Calculations on the (11-20) FeCoNi surface (space group P3m1, No. 156) (6.1 Å thick film) with DFT-LDA yield a workfunction of 4.35 eV. With SevenNet-l3i5 (machine-learned potential), we obtain for SnGe₃O₈ (space group Immm, No. 71) a formation energy referenced to the P42/mnm phases of SnO₂ and GeO₂ of 39.04 meV per atom. Calculations on TiNiS₂ (space group Imm2, No. 44) with MACE-MPA-0 (machine-learned potential) yield an incompressibility of 94 GPa. With MACE-MPA-0 (machine-learned potential), we obtain for HfTi2C3 (space group P-3m1) an average volume per atom of 11.0 A^3/atom. With PBE+D3(BJ), we obtain for NaTiWO₄ (space group P3m1, No. 156) an electronic DOS in a window of about ±0.2 eV centered on the Fermi energy of 0.431 states/eV per atom, a near-EF spin polarization of 40.39 % and a largest atomic spin magnetic moment of 0.388 μB. With AM05, we obtain for the (11-20) Cd₂SSe surface (space group R3m, No. 160) (4.2 Å thick film) a surface energy per unit area of 0.28 J m⁻². Calculations on Li₂AuNiO₄ (space group I-4m2, No. 119) with MACE-MPA-0 (machine-learned potential) yield an average volume per atom of 9.9 A^3/atom. With r2SCAN meta-GGA, we obtain for a neutral vacancy on the antimony sublattice in NaSb₂ (space group Fd-3m, No. 227) (Sb-rich limit, 48-atom supercell) (remark: doubtful: the cell's symmetry or starting geometry may have kept it from a lower structure) a formation enthalpy of 0.53 eV. With DFT (PBE), we obtain for Zn₄S₃O (space group P-43m, No. 215) a ΘD (elastic) of 357.5 K. Calculations on TiAlGa₂O₆ (space group R3, No. 146) with RPBE (remark: doubtful: it includes the strain energy of another functional's geometry) yield a formation energy referenced to the R3 phases of AlGa₃O₆ and Ti₃AlO₆ of 46.93 meV per atom. With PBE+D3(BJ), we obtain for a 2D slab of β-gallium selenide (layer number N = 1) a calculated lowest direct band-gap energy E_dir of 2.164 eV. When bulk GaSe (P63/mmc) is measured, the smallest direct gap is 1.97 eV (powder, diffuse reflectance). With DFT (PBE), we obtain for the (111) surface of bcc Fe (space group Im-3m) (14.6 Å film) a total magnetic moment per atom of 2.20 μ_B/atom. Calculations on the (11-20) SrAuBi surface (space group P6₃/mmc, No. 194) (4.9 Å thick film) with SevenNet-0 (machine-learned potential) yield a surface energy per unit area of 0.37 J m⁻². Calculations on the (100) TiAl₂ surface (space group Cmmm, No. 65) (7.8 Å thick film) with EAM (force field) yield a surface energy per unit area of 1.05 J m⁻². With SevenNet-0+D3(BJ) (machine-learned potential), we obtain for a 2D slab of orthorhombic antimony selenide (layer number N = 1) a formation energy of -0.18 eV per atom. Calculations on a neutral vacancy on the arsenic sublattice (site 6 of 6) in GaAl₅As₆ (space group P3m1, No. 156) (36-atom cell, μi = μi(pure element)) with MACE-MPA-0 (machine-learned potential) yield a formation enthalpy of 3.30 eV. With DFT (PBE), we obtain for Cd₂AsCl (space group P3m1, No. 156) an incompressibility of 24 GPa. Calculations on the (010) α-vanadium pentoxide surface (17.5 Å thick film) with r2SCAN meta-GGA yield an ionization potential of 6.90 eV. With DFT (PBE), we obtain for InGaAl2O6 (space group R3) a ρ of 5.549 g/cm3, a mean distance to the closest neighbouring atom of 1.926 angstrom, an a of 5.069 angstrom, a c of 13.49 angstrom, an average distance from In to its 6 nearest neighbors of 2.201 angstrom and an average distance from Ga to its 6 nearest neighbors of 2.038 angstrom. With SCAN, we obtain for Lu2GeSiO7 (space group Cm) (remark: doubtful) a harmonic mean of the directional hole effective masses of 3.247 m₀. With DFT (PBE), we obtain for a tellurium atom occupying an antimony lattice site (site 1 of 5) in In₄GaSb₅ (space group R3m, No. 160) (with 6.67% tellurium) an electronic DOS in a window of about ±0.4 eV centered on the Fermi energy of 0.126 states/eV per atom. Calculations on Y₂ScGaN₄ (space group R3m, No. 160) with PET-OMAD-S (machine-learned potential) yield an incompressibility of 179 GPa. With DFT (PBE), we obtain for the (11-20) surface of KCaCO3F (space group P-6m2) (5.2 Å film) an ionization potential of 5.57 eV. Calculations on a neutral C vacancy (site 1 of 2) in Ge3C (space group P3m1) (32-atom cell, C-rich) with DFT (PBE) yield a formation enthalpy of -0.62 eV.